{"formula": "tetragonal indium neptunium chloride In2NpCl6", "sg": "P42/mnm", "xc": "r2SCAN+U", "In 5s electron count per atom (filled states)": 1.9, "band center ε_5s − E_VBM of occupied In states [eV]": -2.13, "In 5p electron count per atom (filled states)": 0.7, "Np 6d electron count per atom (filled states)": 2.1, "Np 5f electron count per atom (filled states)": 3.8, "band center ε_5f − E_VBM of occupied Np states [eV]": -1.95}
{"formula": "monoclinic intermetallic Ba2Mg3Ga2", "sg": "C2/m", "xc": "r2SCAN", "real part of the dielectric function at 633 nm": 4.4, "imaginary relative permittivity (2nk) at 633 nm": 19}
{"formula": "orthorhombic ordered Zr0.25Ti0.75", "sg": "Pmmn", "xc": "r2SCAN", "ε2 at 0.5 eV excluding the intraband (Drude) term": 49, "ε2 at 0.75 eV excluding the intraband (Drude) term": 55, "ε2 at 1 eV excluding the intraband (Drude) term": 50, "ε2 at 1.25 eV excluding the intraband (Drude) term": 43, "ε2 at 1.5 eV excluding the intraband (Drude) term": 32, "ε2 at 2 eV excluding the intraband (Drude) term": 30}
{"formula": "InGa2Al2", "sg": "C2/m", "xc": "r2SCAN", "size of the Ga NMR quadrupolar coupling CQ [MHz]": 17.4, "highest Ga NQR frequency [MHz]": 9.21, "zz component of the Al electric-field-gradient tensor in its principal axis system [×10²¹ V/m²]": 0.56, "Al-site field-gradient asymmetry parameter": 0.41, "size of the Al NMR quadrupolar coupling CQ [MHz]": 2.00, "highest Al NQR frequency [MHz]": 0.581}
{"formula": "orthorhombic intermetallic ScPt2In2", "sg": "Pmmn", "xc": "r2SCAN", "calculated electronic band gap [eV]": 0.00}
{"formula": "triclinic MgV4O4(PO4)4", "sg": "P-1", "xc": "r2SCAN+U", "effective mass of electrons [mₑ]": 6.30}
{"formula": "rhombohedral Fr4MnSb2Cl12", "sg": "R-3m", "xc": "r2SCAN+U+rVV10 shifted to the HSE06 gap", "direct absorption onset at α = 1 μm⁻¹ [eV]": 3.75, "calculated offset of the absorption onset above the band gap [eV]": 0.37, "direct absorption onset at α = 10 μm⁻¹ [eV]": 4.09, "coefficient of direct absorption for 589 nm light [per μm]": 0.00, "ideal solar cell efficiency η (thickness L = 0.5 μm, direct absorption) [%]": 0.5}
{"formula": "orthorhombic calcium platinum oxide Ca2PtO4", "sg": "Pbam", "xc": "r2SCAN", "effective mass of electrons [mₑ]": 1.20}
{"formula": "monoclinic strontium selenide Sr6Se5", "sg": "C2/m", "xc": "HSE06", "calculated electronic band gap [eV]": 0.71}
{"formula": "orthorhombic Na5WO4N", "sg": "Cmc21", "xc": "r2SCAN", "formation enthalpy [eV per atom]": -1.72}
{"formula": "Hf2SbTe2", "sg": "P21/m", "xc": "r2SCAN+rVV10", "plasma frequency [eV]": 2.78, "r.m.s. Fermi speed [×10⁵ m/s]": 4.11, "λ × ρ0 [×10⁻¹⁶ Ω m²]": 27.7, "minimum plasma energy ħω_p [eV]": 1.69, "maximum Drude plasma frequency [eV]": 3.84, "ρλ along the most favorable axis [×10⁻¹⁶ Ω m²]": 15.1}
{"formula": "orthorhombic intermetallic Sc2ZrGa4", "sg": "Immm", "xc": "r2SCAN", "Ga–Ga nearest-neighbor distance [Å]": 2.35, "nearest-neighbour bond length d(Sc–Ga) [Å]": 2.84, "nearest-neighbour bond length d(Zr–Ga) [Å]": 2.99}
{"formula": "orthorhombic rubidium copper plutonium sulfide RbCuPuS3", "sg": "Cmcm", "xc": "r2SCAN+rVV10", "onset of opposite-spin states below the top of the valence band [eV]": 0.44, "absolute difference between majority- and minority-spin CBM energies [eV]": 1.31}
{"formula": "half-Heusler TaIrGe", "xc": "HSE06", "calculated electronic band gap [eV]": 1.62, "lab value": "band gap = 1.64 eV (cubic half-Heusler (LiAlSi-type), ceramic, 300 K, UV-vis diffuse reflectance)"}
{"formula": "orthorhombic lithium mercury gallium chloride LiHg2GaCl4", "sg": "Fddd", "xc": "r2SCAN+rVV10", "energy above hull (E_hull) [meV per atom]": 125, "cohesive energy [eV per atom]": 2.55, "ρ [g cm⁻³]": 4.49, "spin-orbit-corrected formation energy per atom [eV per atom]": -1.100}
{"formula": "Hf4GaAlC2", "sg": "P-6m2", "xc": "r2SCAN", "size of the Al NMR quadrupolar coupling CQ [MHz]": 18.3, "highest Al NQR frequency [MHz]": 5.49, "zz component of the C electric-field-gradient tensor in its principal axis system [×10²¹ V/m²]": 0.31, "C-site field-gradient asymmetry parameter": 0.00}
{"formula": "orthorhombic niobium iron boride NbFeB2", "sg": "Pnma", "xc": "r2SCAN", "shear modulus [GPa]": 187, "Young's modulus of elasticity [GPa]": 451, "Poisson ratio (ν)": 0.21, "ρ [g cm⁻³]": 7.22, "bulk modulus B [GPa]": 255, "universal anisotropy index (5G_V/GR + KV/KR − 6)": 0.10}
{"formula": "BaSrF4", "sg": "R-3m", "xc": "HSE06", "calculated direct band gap [eV]": 8.77, "calculated Eg (with SOC) [eV]": 8.69}
{"formula": "hexagonal intermetallic HfTaPd6", "sg": "P63/mmc", "xc": "r2SCAN", "DOS at EF [per eV per atom]": 0.30}
{"formula": "triclinic C22H40N10O8", "sg": "P-1", "xc": "r2SCAN+rVV10", "⟨q_Bader⟩(C) [e]": 0.49, "⟨q_Bader⟩(H) [e]": 0.32, "⟨q_Bader⟩(O) [e]": -1.27, "⟨q_Bader⟩(N) [e]": -1.34}
{"formula": "tetragonal lanthanum ruthenium silicide LaRuSi", "sg": "P4/nmm", "xc": "r2SCAN", "⟨q_Bader⟩(La) [e]": 1.26, "⟨q_Bader⟩(Ru) [e]": -0.98, "⟨q_Bader⟩(Si) [e]": -0.27}
{"formula": "tetragonal intermetallic Sr2RhSn8", "sg": "P4/mmm", "xc": "r2SCAN", "Rh 4d electron count per atom (filled states)": 8.5, "centre of gravity of the occupied Rh 4d states with respect to the Fermi energy [eV]": -2.77, "Sn 5s electron count per atom (filled states)": 1.6, "centre of gravity of the occupied Sn 5s states with respect to the Fermi energy [eV]": -7.03, "Sn 5p electron count per atom (filled states)": 2.6, "centre of gravity of the occupied Sn 5p states with respect to the Fermi energy [eV]": -2.89}
{"formula": "LiMgPO4", "sg": "Pnma", "xc": "r2SCAN", "⟨V_Bader⟩(Li) [Å^3]": 3.0, "⟨V_Bader⟩(Mg) [Å^3]": 4.8, "⟨V_Bader⟩(P) [Å^3]": 2.7, "⟨V_Bader⟩(O) [Å^3]": 14.8}
{"formula": "orthorhombic intermetallic CoGa3", "sg": "Pnma", "xc": "r2SCAN", "remark": "elastically unstable", "stiffness coefficient c44 [GPa]": 72.6, "stiffness coefficient c55 [GPa]": -5.5, "stiffness coefficient c66 [GPa]": 64.4}